{"compound": "GaSb", "space_group": "P4/mmm, #123", "system": "at 1.5 GPa", "method": "DFT-PBE", "density of states within about 0.2 eV of the Fermi level [states/eV per atom]": 0.468}
{"compound": "Mn2FeCo", "space_group": "P4/mmm, #123", "system": "+2% [001] uniaxial strain, lateral dimensions fixed", "method": "LDA (VWN)", "remark": "doubtful: it includes the strain energy of another functional's geometry", "energy relative to the unstrained cell [meV/atom]": 16.56}
{"compound": "Cu2GaAlO4", "space_group": "P2/m, #10", "method": "DFT-r2SCAN", "calculated band gap [eV]": 1.6, "observed": "CuAl0.5Ga0.5O2 (alloy, R-3m): band gap 2.84 eV (optical absorption)"}
{"compound": "CaHfPd4P4", "space_group": "C2/m, #12", "method": "PW91+SOC", "calculated band gap [eV]": 0.0}
{"compound": "HgCd2SeTe2", "space_group": "I-4m2, #119", "method": "PBE+D3(BJ)", "calculated band gap [eV]": 0.0}
{"compound": "CaGa4O7", "space_group": "C2/c", "system": "-1% uniaxial strain along [001]", "method": "GFN1-xTB (tight binding)", "energy relative to the unstrained cell [meV/atom]": 0.462, "uniaxial stress, positive in tension [GPa]": -1.107}
{"compound": "WMo2ReS8", "space_group": "P3m1, #156", "system": "(0001) in-plane biaxial strain of +1.5%", "method": "PBE+D3(BJ)", "density of states within about 0.4 eV of the Fermi level [states/eV per atom]": 0.268, "spin polarisation near the Fermi level [%]": 16.17, "largest spin moment on one atom [μB]": 0.353, "energy relative to the unstrained cell [meV/atom]": 3.911, "mean in-plane stress, positive in tension [GPa]": 2.942}
{"compound": "scheelite ThGeO4", "system": "(001) in-plane biaxial strain of -0.75%", "method": "DFT-PBEsol", "static permittivity": 20}
{"compound": "bcc Co", "method": "DFT-PBE", "density of states within about 0.2 eV of the Fermi level [states/eV per atom]": 1.499, "mean Fermi velocity [10⁵ m/s]": 3.193, "spin polarisation near the Fermi level [%]": -80.60, "largest spin moment on one atom [μB]": 1.740, "observed": "Co (Im-3m): ordered moment 1.7 μB (film, for Co)"}
{"compound": "Al3PN2", "space_group": "Cmc2_1, #36", "system": "ε_[001] = -3%, uniaxial", "method": "DFT-PBE", "remark": "doubtful", "hole mass (harmonic mean over directions) [m_e]": 1.052}
{"compound": "ordered Ge0.25Si0.75O2", "space_group": "Pmmm, #47", "method": "PET-OMAD-S+D3(BJ) (machine-learned potential)", "volume [Å³/atom]": 8}
{"compound": "La2ScAlSe6", "space_group": "P4/mmm, #123", "method": "DFT-r2SCAN", "mean electron mass [m_e]": 0.38}
{"compound": "TaNbO5", "space_group": "Pmm2", "method": "DFT-PBEsol", "lattice constant a [Å]": 3.832, "lattice constant b [Å]": 12.96, "lattice constant c [Å]": 3.902, "density [g/cm³]": 6.066, "mean distance to the nearest neighbour [Å]": 1.887, "shortest distance from Nb to its first shell of neighbours [Å]": 1.799}
{"compound": "SrPbTi2O6", "space_group": "Fm-3m, #225", "system": "ε_[111] = -1.5%, uniaxial", "method": "DFT-PBE", "volume [Å³/atom]": 12}
{"compound": "In8SeS4Te3", "space_group": "Cmm2, #35", "method": "DFT-PBEsol", "volume [Å³/atom]": 27}
{"compound": "FeSi-type RuSi", "space_group": "P2_13, #198", "method": "SCAN", "calculated smallest direct gap [eV]": 0.420, "observed": "band gap 0.26 eV (electrical transport)"}
{"compound": "ordered In0.5Al0.5", "space_group": "R-3m, #166", "method": "DFT-r2SCAN", "density of states within about 0.2 eV of the Fermi level [states/eV per atom]": 0.414}
{"compound": "Pt3Se4Te2", "space_group": "P-3m1, #164", "system": "(0001) in-plane biaxial strain of -0.75%", "method": "PBE+D3(BJ)", "volume [Å³/atom]": 21}
{"compound": "MnCoPd2", "space_group": "Pmmm, #47", "method": "DFT-PBE", "volume [Å³/atom]": 14}
{"compound": "trippkeite (CuAs2O4)", "method": "DFT-PBE", "net moment [μB/atom]": 0.1, "observed": "net moment 0.15 μB/atom (at 1.85 K, by SQUID magnetometry, on randomly oriented crystals)"}
{"compound": "Ti5NbN6", "space_group": "P-3m1, #164", "system": "ε_[1-100] = +0.75%, uniaxial", "method": "DFT-PBEsol", "density of states within about 0.4 eV of the Fermi level [states/eV per atom]": 0.429, "energy relative to the unstrained cell [meV/atom]": 0.699, "uniaxial stress, positive in tension [GPa]": 3.140}
{"compound": "Sr2HfZrO6", "space_group": "Pmma", "method": "DFT-PBE", "remark": "doubtful", "hole mass (harmonic mean over directions) [m_e]": 2.250}
{"compound": "ordered Nb0.5Ta0.5Co", "space_group": "P4/mmm, #123", "method": "DFT-PBE", "density [g/cm³]": 11.14, "mean distance to the nearest neighbour [Å]": 2.659, "lattice constant a [Å]": 3.077, "lattice constant c [Å]": 6.169, "mean distance from the Nb site to its 8 nearest neighbours [Å]": 2.682}
{"compound": "RePtS4", "space_group": "P2/m, #10", "method": "DFT (LDA)", "calculated band gap [eV]": 0.0}
{"compound": "BaFCl", "space_group": "F-43m, #216", "system": "at 4 GPa", "method": "SevenNet-0+D3(BJ) (machine-learned potential)", "remark": "without LO-TO splitting", "top optical phonon [cm-1]": 220}
{"compound": "ordered Si0.625Ge0.375", "space_group": "P-43m, #215", "system": "at 1 GPa", "method": "DFT-PBEsol", "lowest optical phonon at the zone centre (negative if imaginary) [cm⁻¹]": 88.01}
{"compound": "CePd2Ge2", "space_group": "I4/mmm, #139", "system": "at 8 GPa", "method": "WC", "density of states within about 0.2 eV of the Fermi level [states/eV per atom]": 1.470}
{"compound": "Au5Ag2", "space_group": "R-3m, #166", "system": "(0001) biaxial strain, ε∥ = +1.5%, ε⊥ = 0", "method": "PET-OMAD-S (machine-learned potential)", "energy relative to the unstrained cell [meV/atom]": 7.109, "mean in-plane stress, positive in tension [GPa]": 4.376}
{"compound": "La4BiSb", "space_group": "Cmmm, #65", "method": "DFT-PBE", "density [g/cm³]": 7.277, "mean distance to the nearest neighbour [Å]": 3.302, "lattice constant a [Å]": 6.642, "lattice constant b [Å]": 18.34, "lattice constant c [Å]": 6.642}
{"compound": "Sn", "space_group": "Ia-3", "method": "DFT-PBE", "volume [Å³/atom]": 33, "observed": "Sn (I41/amd): volume 27.06 Å³/atom (298 K, diffraction)"}
{"compound": "HgGeSb2", "space_group": "R3m, #160", "system": "ε_[0001] = -0.8%, uniaxial", "method": "MACE-MPA-0 (machine-learned potential)", "volume [Å³/atom]": 33}
{"compound": "IrRh", "space_group": "Pmmm, #47", "system": "ε_[001] = -1%, uniaxial", "method": "DFT-r2SCAN", "density of states within about 0.2 eV of the Fermi level [states/eV per atom]": 1.073, "energy relative to the unstrained cell [meV/atom]": 2.398, "uniaxial stress, positive in tension [GPa]": -5.453}